r2SCAN+rVV10 predicts that ordered MoTe1.25Se0.75 [P3m1] has a crystallographic density Dx of 7.36 g/cm³, an energy relative to competing phases of 28 meV atom⁻¹ and an E_coh of 4.17 eV/atom.

r2SCAN+rVV10 predicts that RbSbSe2 [C2/c] has a V/N of 35 A^3/atom.

HSE predicts that Sb2O3 [P21/c] has a calculated energy gap of 3.6 eV. Measurements on Sb2O3 (Fd-3m) find an optical gap of 4.0 eV (roughly, for indirect transitions, at an unstated temperature, by optical measurements).

GGA-PBE gives HP-Bi2O3 a crystallographic density Dx of 9.17 g/cm³, an energy relative to competing phases of 44 meV atom⁻¹ and an E_coh of 4.03 eV/atom. Experimentally, Bi2O3 (P21/c) has a cohesive energy of 1735.6 kJ/mol (298 K, enthalpy of atomisation at 298.15 K). Experimentally, Bi2O3 (α (bismite), P21/c) has a density of 9.371 g/cm³ (298 K, X-ray density).

r2SCAN+rVV10 predicts that Tl3TaS4 [P-43m] has a crystallographic density Dx of 3.44 g/cm³, an energy relative to competing phases of 174 meV atom⁻¹ and an E_coh of 4.08 eV/atom.

r²SCAN predicts that Nd2CrN2S [Pmmn] has a V/N of 17 A^3/atom.

HSE predicts that SrCdSb2 [Imm2] has a calculated minimum direct band gap of 0.52 eV.

GGA-PBEsol predicts that YThFe4Ge4 [P4/mmm] has a crystallographic density Dx of 8.75 g/cm³ and a D(EF) of 0.82 per eV per atom.

r2SCAN+U+rVV10 predicts that Tl2NiCoCl6 [P21/m] has a calculated energy gap of 2.5 eV.

r²SCAN predicts that NiAs-type CrTe has a K0 of 65 GPa. In experiments on it, the bulk modulus is 45.2 GPa.

r²SCAN gives Y2NiGe3 [P6/mmm] a crystallographic density Dx of 6.42 g/cm³, an energy relative to competing phases of 3 meV atom⁻¹, an E_coh of 4.91 eV/atom and a D(EF) of 0.33 per eV per atom.

r²SCAN gives Cs2BiNpO6 [Fm-3m] a heat of formation of -2.2 eV/atom.

r2SCAN+U+V (U and V by linear response) gives RbMo2F7 [Fm-3m] (element: Mo) a maximum atomic moment m_max within r²SCAN+U+V of 1.76 Bohr magnetons.

r²SCAN gives Y4Pd3 [I-43d] a crystallographic density Dx of 6.65 g/cm³, an energy relative to competing phases of 55 meV atom⁻¹, an E_coh of 4.85 eV/atom and a D(EF) of 0.53 per eV per atom.

GGA-PBE predicts that orthorhombic EuMnO3 has a net magnetic moment μ of 0.6 Bohr magnetons per atom.

r²SCAN gives YRu3P2 [P6/mmm] a heat of formation of -0.8 eV/atom.

r²SCAN predicts that ScCoAl5 [P4/mmm] has a net magnetic moment μ of 0.0 Bohr magnetons per atom.

PBE0 predicts that Ca4Zr3Ta2F30 [C2/m] has a crystallographic density Dx of 2.92 g/cm³.

HSE gives Na2PdPtH6 [Fm-3m] a heat of formation of -0.3 eV/atom.

HSE06+D3 predicts that Mg(PO2F2)2·2H2O [P-1] has a calculated minimum direct band gap of 7.52 eV, a crystallographic density Dx of 2.32 g/cm³ and an energy relative to competing phases of 14 meV atom⁻¹.

r2SCAN+rVV10 gives NaLuSi2O4(OH)4 [I-4] a crystallographic density Dx of 4.47 g/cm³, an energy relative to competing phases of 39 meV atom⁻¹ and an E_coh of 5.33 eV/atom.

HSE gives half-Heusler LiZnSb a calculated energy gap of 1.1 eV.

r²SCAN gives Co2Zn3 [P4132] a crystallographic density Dx of 8.40 g/cm³, an energy relative to competing phases of -21 meV atom⁻¹, an E_coh of 2.84 eV/atom and a D(EF) of 0.46 per eV per atom.

r²SCAN predicts that Na3Fe2O6 [C2/m] has a calculated energy gap of 0.5 eV.

r²SCAN gives RbLiZnBr4 [I-4] a net magnetic moment μ of 0.0 Bohr magnetons per atom.

r2SCAN+rVV10 predicts that RbMn3CrO8 [R-3m] has a maximum on-site magnetic moment of 2.56 Bohr magnetons, a μ0M of 0.00 T and a lowest energy among non-FM spin configurations, referenced to FM of -5 meV per magnetic atom.

HSE gives LiSrP [P63/mmc] a heat of formation of -1.1 eV/atom.

GGA-PBE predicts that CePt4Al4 [I4/mmm] (compare: elements) has a volume per atom (PBE) of 17.38 A^3/atom, a PBE formation energy of -1.008 eV/atom and a largest local magnetic moment in PBE of 0.00 Bohr magnetons.

GGA-PBE predicts that RbMoN2 [R-3m] has a heat of formation of 0.0 eV/atom.

r²SCAN predicts that Gd3TlB4 [P-6m2] has a K0 of 102 GPa.

r²SCAN gives CdGeO3 perovskite [Pnma] a crystallographic density Dx of 7.54 g/cm³, an energy relative to competing phases of 79 meV atom⁻¹ and an E_coh of 4.26 eV/atom. Experimentally, CdGeO3 (diopside type, C2/c) has a density of 5.7 g/cm³ (direct density measurement).

r²SCAN predicts that Ni7Te4 [P-4m2] has a heat of formation of 0.0 eV/atom.